CsFe2F6 (Pnma): theory against experiment

Volume
- calculated, r2SCAN+U: 15.62 Å³/atom
- lab: 15.69 Å³/atom (298 K, diffraction)